Compound; Space group; Case; Theory; Remark; Result; experimental value
Al2GaN3; I4/mmm; on the lattice of Sc2GaN3; LDA; -; hole mass (harmonic mean over directions) 0.747 m_e; -
CsCl-type ruthenium monoaluminide; -; at 5 gigapascals; WC; -; "density of states within about 0.2 eV of the Fermi level 0.772 states/eV per atom; mean Fermi velocity 5.693 10⁵ m/s"; -
hexagonal rhenium diboride; No. 194; -0.5% [0001] uniaxial strain; PET-OMAD-S (machine-learned potential); -; volume 8.9 Å³ per atom; unstrained ReB2 (P63/mmc): volume 9.08 Å³/atom (diffraction)
HfSiC₂; No. 160; -2% [0001] uniaxial strain; rSCAN; doubtful; mean electron mass 0.54 electron masses; -
B2 ZrRu; -; -; PBE; doubtful; mean Fermi velocity 6.368 10⁵ m/s; -
NbRuRhAl; No. 99; -; r2SCAN+D3(BJ); -; energy of formation -0.69 eV per atom; -
InAlSb2; P-4m2; -1.5% biaxial strain in the (001) plane; LDA; -; volume 30.8 Å³ per atom; -
Li2AuGe; F-43m; -; WC; -; calculated band gap 0.00 eV; -
AuCu3-type ScIn₃; No. 221; -; PBEsol; -; resistivity at 300 K 15.1 μΩ cm; -
Ir (iridium); -; -; PBEsol; -; elastic Debye temperature 448.9 K; Debye temperature 430 K (fcc)
rock-salt potassium fluoride; -; -; r2SCAN; -; calculated band gap 6.91 eV; band gap 10.8 eV (rock salt, mostly low-temperature values)
BGaP₂; No. 115; -; PBEsol; without LO-TO splitting; top optical phonon 677 cm⁻¹; -